Computed values

Within HSEsol, TiO₂ (P6₂22, #180) is found to have a computed bandgap energy of 5.01 eV. In experiments on TiO2 (phase not stated), the band gap is 3.3 eV.

Hf₂TiN₂O (I4/mmm, #139) (P = 4 GPa) was studied in GGA-PBEsol, where its computed bandgap energy equals 0.00 eV.

Ge₃N₄ (I4̄3d, #220) was studied in r²SCAN, where its computed bandgap energy equals 2.07 eV.

Within PBE+D3(BJ), SnPbGe₂ (P4̄m2, #115) (under uniaxial strain of -0.75% in the [100] direction) is found to have a computed bandgap energy of 0.00 eV.

Within GGA-PBE, InAl4BN6 (P3m1) is found to have a computed bandgap energy of 1.42 eV.

cubic ZrO2 (Fm-3m) was studied in LDA, where its computed bandgap energy equals 3.35 eV. Experiment gives it a band gap of 5.8 eV (cubic fluorite, indirect).

Within GGA-PBE, Pb3ZrTi2O9 (P4mm) (-1% biaxial strain in the (001) plane) is found to have a computed bandgap energy of 1.62 eV.

spinel Na₂WO₄ was studied in LDA, where its computed bandgap energy equals 4.91 eV.

Within PBEsol0, Ba2ZrTiO6 (P4/mmm) (+3% uniaxial strain along [001], other dimensions held) is found to have a computed bandgap energy of 3.89 eV. Experiment gives unstrained Ba2ZrTiO6 (alloy, Pm-3m) a band gap of 3.3 eV (diffuse reflectance).

galena (PbS) (Fm-3m) was studied in GW (G₀W₀@PBE), where its computed bandgap energy equals 0.61 eV. Measurements on PbS (Fm-3m) find a band gap of 0.4 eV (galena).

Within AM05, TiTa5Ru6 (P2/m) (-3% biaxial strain in the (010) plane) is found to have a computed bandgap energy of 0.00 eV.

1T-TiSe₂ (under biaxial strain of -1.5% in the (0001) plane) was studied in PBE+D3(BJ), where its computed bandgap energy equals 0.00 eV. Experimentally, unstrained TiSe2 (1T, normal state (1x1x1), P-3m1) has a band gap of 0.08 eV (300 K, ARPES).

Within HSE06, MgF2 (Pa-3) (at 20 GPa) is found to have a computed bandgap energy of 10.49 eV. Measurements on MgF2 (P42/mnm) at ambient pressure find a band gap of 12.4 eV (reflectance).

ordered Ga₀.₅Al₀.₅N (P3m1, #156) was studied in GGA-PBEsol, where its computed bandgap energy equals 2.64 eV.

Co₄NiSi₁₀ (C2/m, #12) was studied in GGA-PBEsol, where its computed bandgap energy equals 0.00 eV.

Mn₄HgPb (P6̄m2, #187) (under biaxial strain of +2.4% in the (101̄0) plane) was studied in LDA, where its computed bandgap energy equals 0.00 eV.

ordered AlP₀.₃₇₅As₀.₆₂₅ (Pm, #6) was studied in GGA-PBEsol, where its computed bandgap energy equals 1.18 eV.

TaTe₂ (P6₃/mmc, #194) was studied in r²SCAN, where its computed bandgap energy equals 0.00 eV. When TaTe2 (C2/m) is measured, the band gap is 0 eV (metallic, no gap).

ScAlGaN3 (Cm) was studied in LDA, where its computed bandgap energy equals 3.07 eV.

ordered Zn₀.₅Cd₀.₅Te (P4̄m2, #115) (+3.6% (001) biaxial strain, out-of-plane dimension fixed) was studied in GGA-PBE, where its computed bandgap energy equals 0.43 eV.

Within PBE0, K₂Ge₂Se₅ (P2₁/m, #11) (under +2.25% shear between [001] and [010]) (remark: doubtful: the k-points may have missed a band edge, or a crossing of bands) is found to have a computed bandgap energy of 3.54 eV.

Within GGA-PBE, Sr3HfTiO7 (I4mm) (+2.4% uniaxial strain along [100]) is found to have a computed bandgap energy of 1.82 eV.

Within GGA-PBEsol, Ir3Co5 (Fmm2) (-1.2% biaxial strain in the (100) plane) is found to have a computed bandgap energy of 0.00 eV.

LiGaO2 (P4/mmm) (+0.8% uniaxial strain along [001]) was studied in HSE06@PBE, where its computed bandgap energy equals 3.10 eV. When unstrained LiGaO2 (orthorhombic, Pna21) is measured, the band gap is 5.6 eV.